formula & space group & system & method & remark & result & measured \\
\hline
Ni2In-type SnMn2 & P63/mmc, no. 194 & ε_[1-100] = -1%, uniaxial & PBE & - & mean atomic volume 15.9 Å^3/atom & unstrained SnMn2 (P63/mmc): volume = 15.23 Å³/atom (diffraction) \\
NiCuIn3 & P3m1 & -1.5% uniaxial strain along [1-100], other dimensions held & PBEsol & - & electronic density of states near the Fermi level (within about 0.2 eV) 0.223 states/eV per atom; strain-induced change in total energy 2.043 meV per atom; uniaxial stress (tension positive) -2.277 GPa & - \\
orthorhombic MoW3Se8 & Imm2, no. 44 & ε_[001] = +3%, uniaxial & r2SCAN & - & effective mass of electrons 0.66 mₑ & - \\
GaTaO4 & Cmc21 & -2% biaxial strain in the (010) plane & PBE & doubtful & reciprocal of the direction-averaged inverse hole effective mass 1.378 mₑ & - \\
orthorhombic Sn3Ge3N8 & Imm2, no. 44 & - & HSEsol & - & computed Eg (direct) 1.647 eV & - \\
VOBrI & - & sheet & PBEsol & - & CBM depth below vacuum 5.07 eV & - \\
monoclinic Ta2HfN3 & P2/m, no. 10 & - & PBE & - & mean atomic volume 11.1 Å^3/atom & - \\
NbWMo2S8 & Pmm2 & -2% uniaxial strain along [100] & GFN1-xTB (tight binding) & - & mean atomic volume 16.9 Å^3/atom & - \\
CsCl-type FeRh & - & - & PBE & - & E_f -0.03 eV atom⁻¹ & - \\
rhombohedral TaMo2VC4 & R3m, no. 160 & -4.5% biaxial strain parallel to (10-10) & PBE & - & computed energy band gap 0.00 eV & - \\
CSi2 & P3m1 & - & LDA & - & mean atomic volume 12.5 Å^3/atom & - \\
Li2Zn2AlSb & R3m & +2% uniaxial strain along [0001], other dimensions held & LDA & - & electronic density of states near the Fermi level (within about 0.2 eV) 0.281 states/eV per atom; strain-induced change in total energy 1.844 meV per atom; uniaxial stress (tension positive) 1.942 GPa & - \\